DFT results

1. HfTi<sub>2</sub>C<sub>2</sub> (P3m1), at 2.5 GPa: GGA-PBEsol density of states within about 0.2 eV of the Fermi energy 0.366 states/eV per atom
2. V3Co (Pm-3n), -1% biaxial strain in the (110) plane: r²SCAN volume 12.1 Å³ per atom
3. Sr<sub>4</sub>In<sub>3</sub>Al (Pmm2): BEEF-vdW density of states within about 0.2 eV of the Fermi energy 0.579 states/eV per atom
4. Mn5Ga (Cmmm), -0.5% biaxial strain in the (001) plane: GGA-PBEsol net spin moment 0.56 μ_B/atom
5. Na<sub>2</sub>H<sub>4</sub>InO<sub>4</sub>Cl (P4/nmm): HSE calculated E<sub>g</sub> 5.20 eV
6. Nb2WSiGe5 (C2): HSE calculated E<sub>g</sub> 0.00 eV
7. Mg<sub>4</sub>Nb<sub>4</sub>FeRu<sub>3</sub>Ni<sub>4</sub> (P-43m): r²SCAN density of states within about 0.4 eV of the Fermi energy 0.727 states/eV per atom
8. tritin tetraoxide (Sn<sub>3</sub>O<sub>4</sub>) (P2<sub>1</sub>/c), +1.5% (100) biaxial strain: r2SCAN+rVV10 strain energy E<sub>s</sub> 3.352 meV/atom, average in-plane stress (σ<sub>xx</sub> + σ<sub>yy</sub>)/2 (tensile > 0) 2.437 GPa
9. LiCd<sub>2</sub>ScTe<sub>4</sub> (I-42m): PET-OMAD-S (machine-learned potential) bulk modulus K 31 GPa
10. Ti<sub>3</sub>PtSi<sub>4</sub> (Pm), +1.5% [001] uniaxial strain: r²SCAN a 4.902 Å, lattice parameter b 3.693 Å, cell length c 6.557 Å, D<sub>calc</sub> 6.309 g/cm³, avg. NN distance r<sub>NN</sub> 2.461 Å, shortest Si–X distance (X in the first shell) 2.418 Å
11. palladium disulfide (PdS<sub>2</sub>) (Pnnm), +1.2% (100) biaxial strain: r²SCAN a 4.753 Å, lattice parameter b 5.831 Å, cell length c 3.885 Å, D<sub>calc</sub> 5.261 g/cm³, avg. NN distance r<sub>NN</sub> 2.169 Å, shortest S–X distance (X in the first shell) 2.023 Å [experiment: unstrained PdS2 (orthorhombic, Pbca): density = 4.71 g/cm³]
12. In<sub>4</sub>Sn<sub>4</sub>Bi<sub>3</sub>Sb (P-43m): PET-OMAD-S (machine-learned potential) formation energy from the elements 0.12 eV per atom
13. Y<sub>2</sub>Cu<sub>4</sub>As<sub>5</sub> (I4/mmm): GGA-PBEsol formation energy from the elements -0.61 eV per atom
14. Au<sub>3</sub>Sb (Pm-3m): revTPSS calculated E<sub>g</sub> 0.00 eV
15. Nb<sub>3</sub>Al<sub>2</sub> (P4/mbm), at 10 GPa: GGA-PBEsol density of states within about 0.2 eV of the Fermi energy 0.381 states/eV per atom
16. 15R-carborundum, -0.8% [1-100] uniaxial strain: GGA-PBEsol volume 10.3 Å³ per atom [experiment: unstrained SiC (P3m1): volume = 10.34 Å³/atom (diffraction)]